DFT results

When alpha-cristobalite SiO2 is calculated with MACE-MPA-0 (machine-learned potential), the average volume per atom is 15.5 Å³ per atom. When it is measured, the volume is 14.40 Å³/atom (338 K, diffraction).

When cubic SrTe2(001) (space group Pa-3, cubic) (15.9 Å thick film) is calculated with DFT-PBE, the E_vac − E_CBM is 3.49 eV.

We ran DFT-PBE on orthorhombic WMo2Si6(001) (space group C222, orthorhombic) (19.7 Å thick film) (remark: doubtful: it includes the strain energy of another functional's geometry) and found that its surface formation energy is 1.94 J m-2.

When SnGeO4 (space group P21/c) is calculated with HSE06@PBE, the calculated E_gap is 2.85 eV.

We ran rVV10 on an atomically thin sheet of orthorhombic ordered W0.5Mo0.5Te2 (space group Pmma, orthorhombic) (1-layer slab) and found that its average nearest-neighbor distance ⟨d_NN⟩ is 2.764 angstrom, its geometric thickness (center to center of the outermost atoms) is 3.658 angstrom, its cell length a is 3.592 angstrom and its unit-cell parameter b is 6.224 angstrom.

We ran DFT (LDA) on a Sn_Al center (next to 6 Ni) in trigonal PtNi2CuAl6 (space group P3m1, trigonal) (substitution level 1/18) and found that its near-Fermi-level density of states (DOS, window half-width ≈ 0.4 eV) is 0.216 states/eV per atom.

When a neutral Vac_V center (site 2 of 2) in monoclinic W2V2S5Te3 (space group Cm, monoclinic) (pure-element reservoirs, 24-atom supercell) is calculated with PBE+D3(BJ), the defect formation enthalpy ΔH_f is 4.06 eV.

When tetragonal ZrSiO4(100) (space group I-4m2, tetragonal) (5.6 Å thick film) is calculated with DFT-r2SCAN, the E_vac − E_CBM is 2.40 eV.

We ran DFT-PBEsol on the (100) surface of In2GaP3 (space group Imm2) (6.1 Å film) and found that its ionization energy is 5.25 eV.

We ran HSE06@PBE on monoclinic AlTaO4 (space group C2/m, monoclinic) and found that its calculated E_g^dir is 6.325 eV.

When NbReSi (space group P31m) is calculated with optB88-vdW, the near-Fermi-level density of states (DOS, window half-width ≈ 0.4 eV) is 0.570 states/eV per atom.

When hexagonal MnSb(10-10) (space group P6_3/mmc, hexagonal) (3.4 Å thick film) is calculated with vdW-DF2, the near-Fermi-level density of states (DOS, window half-width ≈ 0.2 eV) is 0.440 states/eV per atom, the electron spin polarization in an energy window around E_F is -41.87 % and the largest local magnetic moment (spin contribution) is 3.608 μB.

When orthorhombic Co2C(100) (space group Pnnm, orthorhombic) (8.6 Å thick film) is calculated with DFT-r2SCAN (remark: doubtful: it includes the strain energy of another functional's geometry), the surface formation energy is 2.25 J m-2.

When alpha-Co(10-10) (space group P6_3/mmc, hexagonal) (8.5 Å thick film) is calculated with EAM (force field), the surface formation energy is 2.38 J m-2. Measurements on Co (β (HCP), P63/mmc) find a mean surface energy of 2.1 J/m².

When orthorhombic ordered Sn0.1875Si0.1875Ge0.625 (space group Imm2, orthorhombic) is calculated with DFT (LDA), the calculated E_gap is 0.00 eV.

We ran MACE-MPA-0 (machine-learned potential) on cubic La4Sn3 (space group I-43d, cubic) and found that its formation enthalpy is -0.79 eV/atom.

We ran DFT-PBEsol on W4Mo3N7 (space group P-6m2) and found that its near-Fermi-level density of states (DOS, window half-width ≈ 0.4 eV) is 0.532 states/eV per atom.

When monoclinic GaBAl2N4 (space group Pm, monoclinic) is calculated with PET-OMat-S (machine-learned potential), the formation enthalpy is -0.96 eV/atom.

When monoclinic BaSrSbVO6 (space group Pm, monoclinic) is calculated with PET-OMat-S (machine-learned potential) (remark: doubtful: it relaxed to a cell whose proportions differ from the given one's by over 8%), the average volume per atom is 17.3 Å³ per atom.

We ran DFT-r2SCAN on cubic Sr4H7F (space group P-43m, cubic) and found that its average volume per atom is 16.7 Å³ per atom.

We ran DFT-r2SCAN on a Sn_Sb center in tetragonal In4P2AsSb (space group P-42m, tetragonal) (substitution level 1/4) and found that its cell length a is 6.111 angstrom, its unit-cell parameter c is 6.141 angstrom, its average bond length at the dopant site (4 nearest neighbors) is 2.729 angstrom and its relative change in volume per atom is 0.089 %.

When the (11-20) surface of TiO (space group P-6m2) (8.4 Å film) is calculated with DFT-PBEsol, the work function φ is 3.83 eV. In experiments on TiO (phase not stated), the work function is 4.7 eV (photoemission spectroscopy).

When hexagonal La2O3(0001) (12.4 Å thick film) is calculated with DFT-PBE, the surface formation energy is 0.63 J m-2.

When monoclinic ordered Ge0.8Si0.2 (space group Cm, monoclinic) is calculated with mBJ, the calculated widest DOS gap near the Fermi level E_F is 0.853 eV and the calculated E_gap (HOMO-LUMO) is 0.853 eV. Experimentally, Ge0.8Si0.2 (alloy, Fd-3m) has a band gap of 0.86 eV (single crystal).